DFT results

RbCeNiF6 (P-31c, #163) by r2SCAN+U => conduction-band density-of-states effective mass 48 mₑ, effective conduction band density of states (300 K) 8.3e+21 per cm³, CB1–CB2 separation within the CBM spin channel 0.00 eV, energy offset to the CBM of the other spin channel 0.12 eV, DOS effective mass m*_DOS (holes) 35 mₑ, valence-band effective DOS at 300 K 5.1e+21 per cm³
open-framework silicon (Si24) by r2SCAN => electron effective mass me* along the a direction 0.12 mₑ, electron mass parallel to the c-axis 0.94 mₑ, electron effective mass along b 2.4 mₑ [measured: Si (Fd-3m): electron mass 0.26 mₑ (a conductivity mass); Si (phase not stated): electron mass 0.19 m_e (lowest value of the anisotropic mass)]
CsSBr2 (C2, #5) by r2SCAN + SOC => r2SCAN band gap with spin-orbit coupling 2.18 eV
NaLiFe2Cl8 (I-4m2, #119) by r2SCAN+U+rVV10 => mean atomic volume 25.3 Å³ per atom